Calculated properties

Formula; Space group; Functional; Result; observed
TlAlO₂; #227; HSE06; theoretical bandgap energy 3.44 eV; -
Ba2Be2Al2O7; R-3m; PBE; "ρ_calc 3.60 g/cm3; energy above the lowest-energy combination of other phases 48 meV/atom; cohesive energy (E_coh) 5.90 eV atom⁻¹"; -
Rb₂SnI; #121; HSE06; theoretical lowest direct bandgap 1.71 eV; -
MgZn₂P₂; #216; HSEsol; formation energy per atom -0.39 eV atom⁻¹; -
Mn₅Nb₂O₁₂; #148; PBE+U; formation energy per atom -2.34 eV atom⁻¹; -
Ba3As4O12Br2; P-3; r²SCAN+rVV10; "modulus of rigidity 26 GPa; modulus of elasticity in tension 66 GPa"; -
GaOCl; #29; an optimally tuned hybrid (PBE-based); "tuned fraction of short-range exact exchange 47.5 %; quadratic spread of the Wannier function used to tune the functional 1.30 Å²"; -
NaInSe₂; #166; PBE; "ρ_calc 4.93 g/cm3; energy above the lowest-energy combination of other phases 20 meV/atom; cohesive energy (E_coh) 2.96 eV atom⁻¹"; -
Sc3Si; Pm-3m; PBE; "ρ_calc 3.36 g/cm3; energy above the lowest-energy combination of other phases 158 meV/atom; cohesive energy (E_coh) 4.59 eV atom⁻¹; DOS at the Fermi level 1.50 per eV per atom"; -
LiFeS2; P1; r²SCAN; cell volume per atom 19.9 Å³ per atom; -
Ti5GeTe2; I4/mcm; r²SCAN; formation energy per atom -0.63 eV atom⁻¹; -
LiNi3O4; Immm; r²SCAN+U; cell volume per atom 8.8 Å³ per atom; -
KO₂; #71; HSE06; cell volume per atom 17.8 Å³ per atom; KO2 (I4/mmm): volume 18.16 Å³/atom (diffraction)
KBa₂IO₆; #14; r²SCAN; "O₂ release energy 2.47 eV per molecule; first-step weight loss due to O₂ release 11.9 %"; -
PdV₂Br₆; #162; r²SCAN+U+rVV10; "theoretical ΔE (lowest direct gap − fundamental gap, free-standing 1L) 0.00 eV; ionisation energy of a free-standing layer 5.94 eV; vacuum level difference across the freestanding monolayer 0.00 eV; theoretical band gap increase from bulk to freestanding monolayer 0.03 eV; net magnetic moment per unit area of a freestanding monolayer 10.6 μB per nm²"; -
ScHfPt6; P63/mmc; PBE; cell volume per atom 16.3 Å³ per atom; -
PO₂Cl₃; #4; r²SCAN+D4; cell volume per atom 22.5 Å³ per atom; -
CeTl₃; #221; r²SCAN; cell volume per atom 28.1 Å³ per atom; -
Lu3O4Cl; Cmcm; PBE; cell volume per atom 14.8 Å³ per atom; -
Ca₃Co₃Fe₂O₁₂; #230; r²SCAN+U; "site magnetic moment (max.) 3.83 μ_B; saturation magnetization 0.25 T; energy gain of the FM state over the most stable alternative spin configuration -307 meV per magnetic atom"; -
K2MgSnSe4; I-42m; PBE; formation energy per atom -0.99 eV atom⁻¹; -
ZnSi₄P₄Br₂; #166; r²SCAN; formation energy per atom -0.38 eV atom⁻¹; -
Mn₂SeS; #122; r²SCAN+rVV10; net spin moment 0.00 Bohr magnetons per atom; -
CeSi₂; #191; BEEF-vdW; cell volume per atom 19.8 Å³ per atom; -